Computed values

* Mn₄SeTe₃ in P4mm, No. 99: LAK (remark: not the ground state) calculated E_gap 0.00 eV
* ZrGa2-type TiAl₂, +5.4% shear strain between [010] and [100]: DFT-r2SCAN calculated E_gap 0.00 eV
* SrSnO₃ in R3̄, No. 148: HSE06@PBE calculated E_gap 4.48 eV [experiment: SrSnO3 (perovskite, Pnma): optical gap = 4.06 eV]
* ZrPtP₂Br₂ in Pm, No. 6: HSE06@PBE calculated E_gap 0.40 eV
* BaPbOS in R3m, No. 160, +2% uniaxial strain along [0001], other dimensions held: LAK calculated E_gap 2.59 eV
* CuO in P4₂/mmc, No. 131, +3% shear strain between [110] and [001]: WC calculated E_gap 0.00 eV
* HfPtS₄ in P2/m, No. 10: LDA (VWN) calculated E_gap 0.56 eV
* TiO₂-II in Pbcn, No. 60, -3% uniaxial strain along [010]: DFT-HSE06 calculated E_gap 4.03 eV [experiment: TiO2 (Pbcn): band gap = 3.18 eV (powder, nanostructure, valence-loss EELS and UV-VIS diffuse reflectance)]